DFT results

crystal	space group	system	measured	functional	remark	result
LuRhSn	P31m	-	-	PBEsol	-	DOS near EF (about ±0.4 eV) 0.550 states/eV per atom
tetragonal Sn2PbSrO6	No. 121	-	-	HSE06	-	ΔHf -1.9 eV per atom
monoclinic Ga2In4Te3Se3	No. 8	two-dimensional crystal, thickness of 2 layers	-	HSE06+D3	-	calculated direct gap Eg,dir 1.550 eV
trigonal HgAs2(11-20) surface	No. 164	t_film = 5.5 Å	-	r2SCAN	doubtful: it includes the strain energy of another functional's geometry	surface formation energy 0.3 J m⁻²
MgZn2S3	I-4m2	(100) surface, 7.7 Å film	-	AM05	doubtful: it includes the strain energy of another functional's geometry	surface formation energy 0.5 J m⁻²
Mg4PdBi	C2/c	-	-	SG4	-	DOS near EF (about ±0.4 eV) 0.342 states/eV per atom
La3RhSe2	-	(001) film, about 9 Å thick (on the ordered crystal's own axes), with S for the outermost Se	-	PBEsol	-	calculated bandgap 0.0 eV
Ba2AgSi	R3m	(11-20) surface, 6.8 Å film	-	PBEsol	-	surface formation energy 0.6 J m⁻²
tetragonal Pd12Sc3Sb	No. 123	-	-	PBEsol	-	DOS near EF (about ±0.4 eV) 0.545 states/eV per atom
monoclinic Sb6S4Se2Te3	No. 8	-	-	GW (G0W0 from r2SCAN)	-	calculated direct gap Eg,dir 0.588 eV
tetragonal Sc5Sb4S(110) surface	No. 139	t_film = 8.6 Å	-	r2SCAN	-	work function Φ 3.9 eV
rhombohedral ordered In0.625Al0.375P0.875As0.125	No. 160	neutral As antisite on the P site (site 2 of 7), 64-atom supercell, referenced to the pure elements	-	r2SCAN+D3(BJ)-ATM	-	defect formation energy 0.2 eV
hexagonal Bi2Ge3O9	No. 176	-	-	HSE06	doubtful: it includes the strain energy of another functional's geometry	ΔHf -1.5 eV per atom
monoclinic ordered Y2PTe0.5Se0.5	No. 12	-	-	PET-MAD-S 1.6 (machine-learned potential)	-	compression modulus 66 GPa
orthorhombic BaSbO2Cl	No. 63	-	volume = 20.63 Å³/atom (diffraction)	r2SCAN+D3(BJ)	-	volume per atom 21 Å^3/atom
rhombohedral CuSc5Se2S6	No. 160	-	-	PBEsol	-	conduction-band effective mass 0.83 m_e
D019 Co3Mo	No. 194	W substitutional on Co, 1/18 substitution	-	HSE06	-	DOS near EF (about ±0.4 eV) 0.530 states/eV per atom; electron spin polarization in an energy window around EF 6.85 %; cell spin magnetic moment 29.66 μB; largest local magnetic moment (spin contribution) 1.936 μB
Ag2Cu3	P42/m	neutral Ag vacancy, 30-atom cell	-	r2SCAN	-	mean radial displacement of the defect's first coordination shell (positive outward) -0.068 Å; maximum host-atom displacement 0.123 Å
monoclinic NbTeBr3	No. 13	neutral interstitial Cu, 40-site supercell	-	rVV10	doubtful: the moment doesn't fit the electron count, so bands are partly filled on this k-mesh	cell spin magnetic moment 0.750 μB; largest local magnetic moment (spin contribution) 0.319 μB
rhombohedral NiAg2O2	No. 166	N substitutional on O, doped with 12.5% nitrogen	-	r2SCAN	-	DOS near EF (about ±0.4 eV) 0.293 states/eV per atom; electron spin polarization in an energy window around EF 63.91 %; largest local magnetic moment (spin contribution) 1.137 μB
Na2MnSiSe4	P-4	neutral Mn-on-Na antisite (site 3 of 3), 32-atom cell	-	PBEsol	doubtful: the moment doesn't fit the electron count, so bands are partly filled on this k-mesh	cell spin magnetic moment 4.221 μB; largest local magnetic moment (spin contribution) 4.149 μB
RuSe2	C2/m	sheet, 1 layer	-	rMS-RPBEl	doubtful: it includes the strain energy of another functional's geometry	ΔHf -0.3 eV per atom
HfPt2O6	P-31m	(11-20) surface, 10.4 Å film	-	HISS	-	electron affinity (EA) 5.6 eV
monoclinic AlZn8Mg3	No. 8	neutral Al antisite on the Zn site (site 2 of 4), 36-site supercell	-	r2SCAN+D3(BJ)	-	DOS near EF (about ±0.4 eV) 0.266 states/eV per atom